First-principles data

MgGaAlO4 [Imma], interstitial H
functional: r²SCAN
H–host binding energy for a single guest atom: -3.06 eV
relaxation volume Ω_rel of an interstitial hydrogen atom: 2.9 Å³
change in total magnetic moment of the cell on adding one H atom: 1 μ_B

RuW2O6 [P42/mnm]
functional: r²SCAN
shear modulus: 123 GPa
Young's modulus E: 323 GPa

Zr5TiNi6As5P [P21/m]
functional: r²SCAN
atomic volume: 14.8 A^3/atom

LaTaO4 [Pna21], (100) surface
functional: r²SCAN
E_vac − E_VBM: 6.54 eV

CuReO4 [Fd-3m]
functional: r2SCAN+U
total magnetic moment per atom: 0.00 μ_B/atom

Zn3GeTe5 [P1], (110) slab
functional: r2SCAN+rVV10
surface energy σ: 0.50 J m-2

Fe2TeO6 [P321]
functional: r2SCAN+rVV10
total magnetic moment per atom: 0.00 μ_B/atom

ordered In0.5Al0.5S [I4/mcm]
functional: HSE
total magnetic moment per atom: 0.00 μ_B/atom

Cd2ZnTe2Se [Cmc21]
functional: r2SCAN+rVV10
density: 5.74 g/cm³
energy relative to competing phases: 30 meV/atom
E_coh: 2.60 eV atom⁻¹

LiNi8Ga3O16 [P-4m2]
functional: r²SCAN
density: 5.74 g/cm³
energy relative to competing phases: 26 meV/atom
E_coh: 4.75 eV atom⁻¹
density of states at the Fermi energy: 0.18 per eV per atom

TiTaFeCoAs2 [Pmn21]
functional: GGA-PBEsol
enthalpy of formation: -0.71 eV atom⁻¹

ordered Mg0.5Zn0.5O [I-42d]
functional: r²SCAN
density: 4.28 g/cm³
energy relative to competing phases: 69 meV/atom
E_coh: 4.44 eV atom⁻¹

Na4BeC12H4(BH4) [P3m1]
functional: r2SCAN+rVV10
density: 1.73 g/cm³
energy relative to competing phases: 67 meV/atom
E_coh: 4.96 eV atom⁻¹
density of states at the Fermi energy: 0.11 per eV per atom

PdPtCdPb [Cmcm]
functional: r²SCAN
remark: with spin-orbit coupling
energy relative to competing phases: 53 meV/atom

Mg4Cd10SnTe16 [I-42m], interstitial Ag
functional: r2SCAN+rVV10
Ag–host binding energy for a single guest atom: 0.32 eV
relaxation volume Ω_rel of an interstitial silver atom: 31.1 Å³
change in total magnetic moment of the cell on adding one Ag atom: 1 μ_B

CaNdAlO4 [Pnma]
functional: r²SCAN
atomic volume: 14.6 A^3/atom

BiGaO3 [R3c]
functional: r2SCANh
total magnetic moment per atom: 0.00 μ_B/atom

Co3SeS5 [P21]
functional: r²SCAN
density: 5.23 g/cm³
energy relative to competing phases: 19 meV/atom
E_coh: 3.92 eV atom⁻¹
density of states at the Fermi energy: 0.27 per eV per atom

WOs3Ir3 [P63/m], (0001) slab
functional: r²SCAN
surface energy σ: 3.03 J m-2

Ga2AlP3 [Cmc21], (010) slab
functional: r²SCAN
surface energy σ: 0.83 J m-2

Ba2ZnTeF4 [Amm2]
functional: HSE
calculated band-gap energy: 3.33 eV

HgTiO3 [P-1]
functional: r²SCAN
shear modulus: 35 GPa
Young's modulus E: 92 GPa

MgRe2Al [P4mm]
functional: r²SCAN
density: 11.57 g/cm³
energy relative to competing phases: 124 meV/atom
E_coh: 5.20 eV atom⁻¹
density of states at the Fermi energy: 0.34 per eV per atom

CaB6 [Pm-3m]
functional: r²SCAN
atomic volume: 10.1 A^3/atom
experiment: volume 10.17 Å³/atom (diffraction)